Calculations on ZnGeN2 in R3m (+1% uniaxial strain along [0001]) with PBEsol yield an energy difference ΔE with respect to the unstrained lattice of 0.934 meV atom⁻¹ and a uniaxial stress (tension positive) of 2.805 GPa.
Calculations on L10 iron palladium with PBE (remark: without LO-TO splitting) yield a highest Γ-point phonon frequency of 215 1/cm.
Calculations on rutile-type tungsten dioxide with LAK yield a D(E) averaged from about 0.2 eV below to about 0.2 eV above EF of 0.258 states/eV per atom.
With MACE-MPA-0 (machine-learned potential), we obtain for GeSi2 in P-3m1 (+3.6% biaxial strain in the (0001) plane) an atomic volume of 22.5 Å³/atom.
With r2SCAN, we obtain for ordered Pd2Ge0.75Si0.25 in #25 (on the lattice of Ni8Ge3Si) a D(E) averaged from about 0.4 eV below to about 0.4 eV above EF of 0.305 states/eV per atom.
Calculations on As3Cd4K in #166 with PET-OMAD-S (machine-learned potential) yield an E_f of -0.21 eV per atom.
Calculations on I2O6Zn in #4 with PET-MAD-S 1.6 (machine-learned potential) yield an atomic volume of 14.6 Å³/atom.
Calculations on CCr4Mo4N7 in #156 (+1% biaxial strain in the (0001) plane) with MACE-MPA-0 (machine-learned potential) yield an energy difference ΔE with respect to the unstrained lattice of 3.838 meV atom⁻¹ and a half-trace of the in-plane stress tensor (compression negative) of 6.506 GPa.
With r2SCAN, we obtain for NbTe4W in #187 (-1% biaxial strain in the (0001) plane) a D(E) averaged from about 0.2 eV below to about 0.2 eV above EF of 0.527 states/eV per atom.
Calculations on lithium strontium vanadate in #63 with r2SCAN yield a largest local magnetic moment (spin contribution) of 0.000 μ_B.
Calculations on cubic boron arsenide in #216 (at 3 GPa) with LDA yield an electron effective mass m* of 0.29 m_e.
Calculations on ordered PbZr0.5Ti0.5O3 in #123 with RPBE (remark: doubtful) yield an electron effective mass m* of 0.83 m_e.
With PBE, we obtain for Si2Ta3Zr in #26 an atomic volume of 16.9 Å³/atom.
With HSE06@PBE, we obtain for ordered Sn0.125Si0.875C in #6 (-0.75% biaxial strain in the (001) plane) a computed minimum direct band gap of 2.442 eV.
Calculations on ordered In0.5Ga0.125Sc0.375N in #156 with r2SCAN yield a direction-averaged hole mass mh (harmonic mean) of 0.517 m_e.
Calculations on ordered Hf0.5Zr0.5NbN2 in #25 (-1% biaxial strain in the (001) plane) with PET-OMat-S (machine-learned potential) yield an atomic volume of 11.3 Å³/atom.
Calculations on LiPSe2 in #9 with PET-OMAD-S (machine-learned potential) yield an E_f of -0.52 eV per atom.
With Stillinger-Weber (force field), we obtain for Cd2S3Zn in #119 (-1.5% biaxial strain in the (001) plane) an atomic volume of 22.6 Å³/atom.
With PBE, we obtain for In8N5P3 in #156 an E_f of 0.11 eV per atom.
Calculations on ordered In0.75Ga0.25N in #6 with PBE yield a d_min(Ga–first shell) of 1.974 angstrom and a maximum first-shell Ga–neighbour separation r_max of 2.059 angstrom.
Calculations on WTi2SnS8 in C2/m (+2% uniaxial strain along [001]) with PET-MAD-S 1.6 (machine-learned potential) yield an energy difference ΔE with respect to the unstrained lattice of 1.140 meV atom⁻¹ and a uniaxial stress (tension positive) of 0.877 GPa.
Calculations on alpha-PbO2-type tin dioxide in #60 (-2.25% uniaxial strain along [100]) with GW (G₀W₀@PBE) yield a computed bandgap of 2.74 eV. Measurements on SnO2 (Pbcn) find a band gap of 3.74 eV (film, optical transmission).
With PBE+D3(BJ), we obtain for AlB7P8 in #44 (at 1 GPa) an atomic volume of 15.6 Å³/atom.
With MACE-MPA-0 (machine-learned potential), we obtain for Fe2Mn2N in #65 an atomic volume of 10.3 Å³/atom.
Calculations on NbSeTe in #187 (+0.75% shear strain between [11-20] and [0001]) with PBE+D3(BJ) yield an average nearest-neighbor distance ⟨dNN⟩ of 2.693 angstrom, a d_min(Nb–first shell) of 2.607 angstrom and a maximum first-shell Nb–neighbour separation r_max of 2.781 angstrom.
With SevenNet-l3i5 (machine-learned potential), we obtain for ordered YSc1.5Al0.5N3 in #156 a bulk modulus B0 of 181 GPa.
Calculations on ordered Ga0.5Al0.5Sb0.5As0.5 in #160 with MS2 yield an electron effective mass m* of 0.23 m_e.
With PBE, we obtain for NiCuAl3 in P3m1 (at 2.5 GPa) a D(E) averaged from about 0.2 eV below to about 0.2 eV above EF of 0.196 states/eV per atom.
Calculations on ordered VTa0.5Nb0.5O4 in #21 (-4.5% biaxial strain in the (001) plane) with SevenNet-0 (machine-learned potential) yield an energy difference ΔE with respect to the unstrained lattice of 24.01 meV atom⁻¹ and a half-trace of the in-plane stress tensor (compression negative) of -6.639 GPa.
Calculations on CoFeMnNi5 in #47 with PBEsol yield an atomic volume of 10.7 Å³/atom.
Calculations on ordered Ga0.5Al0.5BN2 in #187 (at 4 GPa) with PBE+D3(BJ) yield an electron effective mass m* of 0.58 m_e.
Calculations on B2CoW2 in #71 with PBE yield a D(E) averaged from about 0.2 eV below to about 0.2 eV above EF of 0.478 states/eV per atom.